DFT results

- Ta2CoAl3 in No. 166, neutral Al on the Ta site (Al(Ta)), supercell of 24 atoms: hybrid DFT (HSE06) D(E) averaged from about 0.4 eV below to about 0.4 eV above E_F 0.440 states/eV per atom
- ZrTa2 in Fd-3m, neutral Zr-on-Ta antisite, 24-atom cell, Zr-rich: hybrid DFT (HSE06) (remark: doubtful: it includes the strain energy of another functional's geometry) energy of formation 0.71 eV
- HgPbSSe in No. 10: MACE-MPA-0 (machine-learned potential) formation enthalpy -0.31 eV per atom
- Ag6InSb in No. 187: SOGGA D(E) averaged from about 0.4 eV below to about 0.4 eV above E_F 0.287 states/eV per atom
- Fe3CoSi4 in No. 146, substitutional Au on the Fe site (Au(Fe)), 1 of 12 replaced: PET-OMat-S (machine-learned potential) ΔE_sub 1.97 eV
- Sc3Pt2Sn3 in P-62m, (10-10) surface, 6.4 Å film: r2SCAN+SOC (remark: doubtful: it includes the strain energy of another functional's geometry) γ_surf 1.45 J m⁻²
- HfZr2Pd4As4 in No. 1, neutral As on the Zr site (As(Zr)) (15-fold site), supercell of 33 atoms: DFT (r2SCAN) average nearest-neighbor outward relaxation at the defect site 0.022 Å, maximum host-atom displacement Δr_max 0.385 Å
- Nd2O2S in P-3m1: DFT (r2SCAN) (remark: doubtful: the cell isn't fully relaxed) average volume per atom 18.3 Å^3/atom; vs experimental value: volume 18.31 Å³/atom (diffraction)
- MnNi2Ga3 in No. 123, (110) facet, thickness t = 7.7 Å: DFT (PBEsol) degree of spin polarisation around E_F -8.64 %, largest on-site spin moment 3.184 Bohr magnetons
- RaTe in No. 225: SCAN+rVV10 average volume per atom 46.9 Å^3/atom
- RbAg2Cl3, (010) thin film, roughly 8 angstroms thick, using the ordered phase's crystallographic axes, outermost silver atoms replaced by copper: hybrid DFT (HSE06) calculated band-gap energy 2.35 eV
- SrAuZn2Ga in No. 107, neutral Au on the Zn site (Au(Zn)), 25-atom supercell, referenced to the pure elements: DFT (r2SCAN) energy of formation -0.29 eV
- LaSF in No. 187, (11-20) facet, thickness t = 4.1 Å: HSE06+BSE (remark: doubtful) lowest direct exciton binding energy 1.214 eV, lowest dipole-allowed exciton energy 1.594 eV
- Ti2TaNb8, (001) thin film, roughly 12 angstroms thick, using the ordered phase's crystallographic axes, outermost niobium atoms replaced by vanadium: DFT (r2SCAN) calculated band-gap energy 0.00 eV
- Li2ZrO3 in No. 65, (100) facet, thickness t = 8.4 Å: r2SCAN+rVV10 E_vac − E_VBM 5.98 eV
- YAgSe2 in No. 113: TASK calculated band-gap energy 1.96 eV